DFT results

Crystal, Space group, Theory, Remark, Result, measured
Li7Nb12O24, "P-1, #2", r2SCAN meta-GGA, the magnetic order is undecided, maximum local magnetic moment 0.17 μB; saturation magnetization 0.06 T; magnitude of the spin polarisation of the Fermi-level density of states 27 %, -
CuF, Fm-3m, r2SCAN meta-GGA, the magnetic order is undecided, maximum local magnetic moment 0.06 μB; saturation magnetization 0.03 T; magnitude of the spin polarisation of the Fermi-level density of states 85 %; FM stabilisation energy against the most favourable competing order 1.4 meV per magnetic atom, -
MnAlO2(BO3), Cmc21, r²SCAN+U, the magnetic order is undecided, maximum local magnetic moment 2.63 μB; saturation magnetization 0.48 T; FM stabilisation energy against the most favourable competing order 0.0 meV per magnetic atom, -
Sr2RhO5, "P2_1/c, #14", r2SCAN meta-GGA, -, maximum local magnetic moment 1.16 μB; saturation magnetization 0.00 T; FM stabilisation energy against the most favourable competing order -6 meV per magnetic atom, -
Fe2AlMoO6, R3, HSE06 hybrid DFT, -, maximum local magnetic moment 3.90 μB; saturation magnetization 0.82 T, -
La2NiMnO6, "C2, #5", r²SCAN+U, -, maximum local magnetic moment 2.73 μB; saturation magnetization 0.00 T; FM stabilisation energy against the most favourable competing order -26 meV per magnetic atom, "La2NiMnO6 (B-site ordered monoclinic double perovskite, P21/c): saturation moment per atom 0.425 μB (ceramic, 10 K, SQUID-VSM magnetometry); La2NiMnO6 (double perovskite): ordered moment 3 μB (ceramic, for Mn, neutron diffraction)"
V4MnIr, "P3m1, #156", r2SCAN meta-GGA, -, maximum local magnetic moment 2.06 μB; saturation magnetization 0.02 T; magnitude of the spin polarisation of the Fermi-level density of states 60 %, -
La4NiMn3O12, "R-3, #148", r²SCANh, -, maximum local magnetic moment 3.85 μB; saturation magnetization 0.65 T; FM stabilisation energy against the most favourable competing order 13 meV per magnetic atom, -
NiSi2S5, "C2/m, #12", r²SCAN+rVV10, -, maximum local magnetic moment 1.43 μB; saturation magnetization 0.00 T; FM stabilisation energy against the most favourable competing order -17 meV per magnetic atom, -
Ag2BiXeF11, "C2/c, #15", r²SCAN+rVV10, -, maximum local magnetic moment 0.38 μB; saturation magnetization 0.00 T, -
Li2MoTcO6, "R3, #146", r²SCAN+U, -, maximum local magnetic moment 1.44 μB; saturation magnetization 0.00 T; FM stabilisation energy against the most favourable competing order -75 meV per magnetic atom, -
TiMo2Te4, "P-1, #2", r²SCAN+rVV10, the magnetic order is undecided, maximum local magnetic moment 1.36 μB; saturation magnetization 0.00 T; FM stabilisation energy against the most favourable competing order -2.5 meV per magnetic atom, -
VCu3P2, P42/mcm, r²SCAN+rVV10, -, maximum local magnetic moment 0.91 μB; saturation magnetization 0.00 T; magnitude of the spin polarisation of the Fermi-level density of states 0.00 %; FM stabilisation energy against the most favourable competing order -14 meV per magnetic atom, -
YFeScCrN4, "Cm, #8", r2SCAN meta-GGA, -, maximum local magnetic moment 3.29 μB; saturation magnetization 0.00 T; FM stabilisation energy against the most favourable competing order -139.6 meV per magnetic atom, -
FeSnAs, P21/m, r²SCAN+rVV10, -, maximum local magnetic moment 1.93 μB; saturation magnetization 0.00 T; magnitude of the spin polarisation of the Fermi-level density of states 0.00 %; FM stabilisation energy against the most favourable competing order -120 meV per magnetic atom, -
orthorhombic FeGaO3, -, HSE06 hybrid DFT, -, maximum local magnetic moment 3.92 μB; saturation magnetization 0.00 T; FM stabilisation energy against the most favourable competing order -155 meV per magnetic atom, "ordered moment 4.5 μB (for Fe, Fe2 site), saturation moment per atom 0.09 μB (orthorhombic Pc2_1n, ceramic, 5 K, vibrating sample magnetometry)"
La3Nb2Ge2, P2/m, r2SCAN meta-GGA, the magnetic order is undecided, maximum local magnetic moment 0.17 μB; saturation magnetization 0.03 T; magnitude of the spin polarisation of the Fermi-level density of states 15 %; FM stabilisation energy against the most favourable competing order 0.0 meV per magnetic atom, -
V4C3, "I4/mmm, #139", r2SCAN meta-GGA, -, maximum local magnetic moment 0.46 μB; saturation magnetization 0.00 T; magnitude of the spin polarisation of the Fermi-level density of states 0.00 %; FM stabilisation energy against the most favourable competing order -5.5 meV per magnetic atom, -
V5Ru2Pt3, "P2_1/m, #11", r2SCAN meta-GGA, -, maximum local magnetic moment 1.24 μB; saturation magnetization 0.00 T; magnitude of the spin polarisation of the Fermi-level density of states 0.00 %, -
CuSc2O4, "C2/c, #15", r2SCAN meta-GGA, -, maximum local magnetic moment 0.62 μB; saturation magnetization 0.00 T; FM stabilisation energy against the most favourable competing order -4 meV per magnetic atom, -
Cr3Ni3Pd, "Cmmm, #65", r2SCAN meta-GGA, -, maximum local magnetic moment 2.95 μB; saturation magnetization 0.14 T; magnitude of the spin polarisation of the Fermi-level density of states 4 %, -
MnPd5As, "P4/mmm, #123", r2SCAN meta-GGA, -, maximum local magnetic moment 4.26 μB; saturation magnetization 0.49 T; magnitude of the spin polarisation of the Fermi-level density of states 35 %; FM stabilisation energy against the most favourable competing order 23 meV per magnetic atom, -
Co2Sb2O5, Pbam, r²SCAN+U+rVV10, -, maximum local magnetic moment 2.50 μB; saturation magnetization 0.00 T; FM stabilisation energy against the most favourable competing order -24 meV per magnetic atom, -
BaV4O6, "P4/mmm, #123", r2SCAN meta-GGA, -, maximum local magnetic moment 0.92 μB; saturation magnetization 0.00 T; magnitude of the spin polarisation of the Fermi-level density of states 0.00 %, -
LiV4TlC42S8, "P1, #1", r2SCAN meta-GGA, the magnetic order is undecided, maximum local magnetic moment 1.33 μB; saturation magnetization 0.10 T; magnitude of the spin polarisation of the Fermi-level density of states 70 %, -
Na2OsF7, "Pnna, #52", r2SCAN meta-GGA, the magnetic order is undecided, maximum local magnetic moment 0.48 μB; saturation magnetization 0.00 T; FM stabilisation energy against the most favourable competing order -1 meV per magnetic atom, -
Ti2SeS2, "C2/c, #15", r²SCAN+rVV10, the magnetic order is undecided, maximum local magnetic moment 0.28 μB; saturation magnetization 0.03 T; magnitude of the spin polarisation of the Fermi-level density of states 9 %; FM stabilisation energy against the most favourable competing order 1 meV per magnetic atom, -
Mn3FeIr2, P1, r2SCAN meta-GGA, the magnetic order is undecided, maximum local magnetic moment 3.63 μB; saturation magnetization 0.00 T; magnitude of the spin polarisation of the Fermi-level density of states 0.00 %, -
L12 Mn3Sb, -, r2SCAN meta-GGA, -, maximum local magnetic moment 4.00 μB; saturation magnetization 0.57 T; magnitude of the spin polarisation of the Fermi-level density of states 49 %; FM stabilisation energy against the most favourable competing order -119 meV per magnetic atom, -
NbNi3Se5, "Cm, #8", r²SCAN+rVV10, the magnetic order is undecided, maximum local magnetic moment 0.79 μB; saturation magnetization 0.00 T; magnitude of the spin polarisation of the Fermi-level density of states 0.00 %; FM stabilisation energy against the most favourable competing order -1 meV per magnetic atom, -
AuCrF3, P4/mmm, r²SCAN+U, -, maximum local magnetic moment 2.85 μB; saturation magnetization 0.00 T; magnitude of the spin polarisation of the Fermi-level density of states 0.00 %, -
Fe3H2, "P-31c, #163", r2SCAN meta-GGA, -, maximum local magnetic moment 2.54 μB; saturation magnetization 2.33 T; magnitude of the spin polarisation of the Fermi-level density of states 54 %; FM stabilisation energy against the most favourable competing order 15 meV per magnetic atom, -